DFT results

La3In2Ga2 (space group C2/m), (010) surface, 10.4 Å film / BLYP / work function 2.2 eV
vacancy-ordered double perovskite Br₆Cs₂Te, neutral Te vacancy (VTe), calculated in a cell of 36 atoms / HSE06 / calculated maximum gap around the Fermi energy 2.103 eV / calculated E_gap (HOMO-LUMO) 2.103 eV [observed: undoped Br6Cs2Te (Fm-3m): optical gap 2.68 eV (powder, UV-visible absorption)]
SrRhBi (space group P21/m), (010) surface, 9.0 Å film / PBEsol / calculated band gap 0.0 eV
rubidium lithium cadmium fluoride (Rb₂LiCdF₆) (space group Fm3̄m, no. 225), neutral Li on the Cd site (LiCd), calculated in a cell of 40 atoms / LDA (remark: doubtful: the average over energy may be far from the value at the Fermi level itself, and can even change the other way) / DOS within ~0.4 eV of E_F 1.028 states/eV per atom
Ba₂NiO₆Sb (space group Fm3̄m, no. 225), Sn atom occupying a Sb lattice site (SnSb), 1 out of 4 / BLYP / DOS within ~0.4 eV of E_F 0.533 states/eV per atom
TaNb6Mo2 (space group C2/m), (100) surface, 19.5 Å film / HSEsol / calculated band gap 0.0 eV
HInS (space group P1̄, no. 2), As atom occupying a S lattice site (AsS), 1 out of 8 / TM / total spin moment per cell 1 Bohr magnetons / maximum spin magnetic moment on a single atom 0.219 Bohr magnetons
β-ZrSi (space group Cmcm), Al substituting for Si, 1 in 12 / r²SCAN / DOS within ~0.4 eV of E_F 0.302 states/eV per atom
Cs2K2HgSb2 (space group R-3m), (11-20) surface, 6.1 Å film / HSE06 / surface energy γ 0.2 J/m²
tantalum molybdenum sulfide (TaMoS₄) (space group P1, no. 1), neutral Ta vacancy (VTa), calculated in a cell of 36 atoms / r²SCAN / DOS within ~0.4 eV of E_F 0.473 states/eV per atom
scandium hafnium nitride (ScHf₅N₅) (space group P1̄, no. 2), S atom occupying a N lattice site (SN) (site 1 of 3), 1 out of 15 / r²SCAN / DOS within ~0.4 eV of E_F 0.320 states/eV per atom
zirconium ruthenium silicide (ZrRuSi) (space group Cc, no. 9) / AM05 / DOS within ~0.4 eV of E_F 0.421 states/eV per atom